First-principles data

compound, symmetry, case, theory, remark, result, experimental value
CaAg, Cmcm, -, DFT (PBE), -, mean atomic volume 27 Å³ per atom, volume 27.05 Å³/atom (diffraction)
MgZnSi2O6, R3, -, DFT (PBE), -, average high-frequency dielectric constant 3.492; orientationally averaged refractive index in the long-wavelength limit 1.869; extraordinary minus ordinary refractive index 0.003, -
chromium(II) selenide (CrSe), P6_3/mmc, "(11-20) surface, 5.5 Å thick film", DFT (PBEsol), not the ground state, workfunction 4.4 eV, -
Hf2TiC3, P2/m, -, PW91, -, density of states within about 0.4 eV of the Fermi energy 0.149 states/eV per atom, -
GaAlAsN, Cm, -, DFT (PBEsol), -, crystallographic density D_x 4.908 g/cc; average distance from each atom to its closest neighbor 2.066 Å; a 6.183 Å; lattice constant b 10.58 Å; lattice parameter c 5.763 Å; angle β between the conventional lattice vectors a and c 90.47 deg, -
LiMgAs, P4/nmm, "(100) surface, 7.9 Å film", rev-vdW-DF2, -, ionisation energy 3.7 eV, -
PbSnO2, Pmma, -, HSE06@PBE, -, calculated energy band gap 0.9 eV, -
Li3PS2Se2, P-421m, "(100) surface, 12.3 Å film", DFT (LDA), doubtful: it includes the strain energy of another functional's geometry, surface energy per unit area 0.4 J m-2, -
Co2SbAsS2, P2_1, -, DFT (PBE), -, directionally averaged hole effective mass (harmonic mean) 0.526 m_0, -
SnGe3, R3m, "(11-20) surface, 4.2 Å film, hydrogen-capped", DFT (PBE), -, nucleus-to-nucleus film thickness excluding hydrogen atoms 2.174 Å; minimum interatomic distance excluding H atoms 2.463 Å, -
permingeatite (Cu3SbSe4), -, "(100) surface, 8.4 Å thick film", DFT (PBEsol), -, workfunction 5.0 eV, -
BiSbSe2Te, R3m, "sheet, 2L", r2SCAN+D4, doubtful, ionisation energy 5.4 eV, -
Ga2AlInO6, R3, -, DFT (PBE), -, static ε_r 15, -
TiBrCl, P4/nmm, "(100) surface, 4.6 Å thick film", DFT (LDA), -, surface energy per unit area 0.4 J m-2, -
ZrSn3S8, C2/m, -, SevenNet-l3i5+D3(BJ) (machine-learned potential), -, ΔE_f -0.8 eV/atom, -
zinc metasilicate (ZnSiO3), Ibam, -, DFT (LDA), doubtful: it includes the strain energy of another functional's geometry, ΔE_f -2.5 eV/atom, ZnSiO3 (phase not stated): formation enthalpy -1232 kJ/mol (298 K)
rutile vanadium dioxide, -, "(100) surface, 13.7 Å thick film", MACE-MPA-0 (machine-learned potential), -, surface energy per unit area 0.8 J m-2, -
ScAlN2, R-3m, "(11-20) surface, 9.1 Å thick film", DFT (PBEsol), -, conduction band minimum below the vacuum level 3.0 eV, -
CdZnTe2, I-42d, "(110) surface, 6.7 Å thick film", DFT (PBE), -, conduction band minimum below the vacuum level 3.6 eV, -
Si3C2Ge, P2_1, -, DFT (r2SCAN), -, a 3.288 Å; lattice constant b 5.543 Å; lattice parameter c 8.884 Å, -
ZrTiSi2, Pmc2_1, -, RPBE, doubtful: it includes the strain energy of another functional's geometry, ΔE_f -0.8 eV/atom, -
Ga6AlAs6Sb, P1, "neutral Al on the Ga site (site 1 of 6), 28-atom simulation cell, with respect to the elemental phases", SevenNet-l3i5 (machine-learned potential), -, E_f -0.2 eV, -
beta-TaNO, -, "(001) surface, 5.2 Å thick film", DFT (PBEsol), -, conduction band minimum below the vacuum level 4.7 eV, -
MgNiTe4, P2_1/c, -, DFT (PBEsol), -, density of states within about 0.4 eV of the Fermi energy 0.511 states/eV per atom, -